Computed values

sphalerite (ZnS) / r²SCAN / mean atomic volume: 20 Å³/atom; vs experimental value: volume 19.84 Å³/atom (diffraction)
In₂Zn₃S₆ in P3m1, trigonal / optB86b-vdW / mean atomic volume: 22 Å³/atom; vs experimental value: volume 22.29 Å³/atom (diffraction)
BiAgCs₂Cl₆ double perovskite / vdW-DF-cx / mean atomic volume: 31 Å³/atom; vs experimental value: volume 31.43 Å³/atom (293 K, diffraction)
Heusler Co2TiAl in Fm-3m / LAK / mean atomic volume: 13 Å³/atom
alpha-Zn₂SiO₄ / HSE06 / calculated band gap: 4.8 eV; vs experimental value: band gap 5.4 eV (willemite)
orthorhombic Cr₇C₃ / r²SCAN0 / Cr spin magnetic moment m_s: 3.12 Bohr magnetons
Bi₂Mg₂Ca in P3̄m1, trigonal / B3LYP / calculated minimum direct energy gap: 1.44 eV
NiLuC₂ in Amm2, orthorhombic / revPBE+D3 / speed of sound for longitudinal waves: 5.82 km s⁻¹ / shear sound velocity: 3.41 km s⁻¹ / θ_D: 499 K; vs experimental value: NiLuC2 (monoclinic CDW superstructure, Cm): Debye temperature 500 K (single crystal, calorimetric, low temperature specific heat)
pyrochlore Y2Ti2O7 in Fd-3m / HSE06+D3 (remark: the highest of several) / LO(Γ) frequency: 767 cm⁻¹
alpha-GeTe in R3m / r²SCAN / cell length a: 4.189 Å / c-axis length: 11.040 Å; vs experimental value: a = 4.163 Å (powder X-ray diffraction)
TiCl₄ in P2₁/c, monoclinic / PBE0 / cell length a: 10.923 Å / cell length b: 7.115 Å / c-axis length: 10.912 Å / angle between the a and c axes: 103.58 degrees
α-SnSe in Pnma / BEEF-vdW / C33: 25.8 GPa / C44: 24.7 GPa / C66: 8.9 GPa
senarmontite (Sb₂O₃) / rev-vdW-DF2 / cell length a: 11.186 Å; vs experimental value: a = 11.14 Å (senarmontite)
rhombohedral SbI3 in R-3 / HSE06 / calculated band gap: 3.0 eV; vs experimental value: band gap 2.3 eV
Bi₄Pb₇Se₁₃ in C2/m, monoclinic / PBE / cell length a: 14.314 Å / cell length b: 4.281 Å / c-axis length: 24.010 Å / angle between the a and c axes: 96.72 degrees; vs experimental value: a = 13.991, b = 4.262, c = 23.432 Å (300 K, on the paper's own axes)
AgGdGe in P6̄2m, hexagonal / vdW-DF2 / Gd spin magnetic moment m_s: 6.92 Bohr magnetons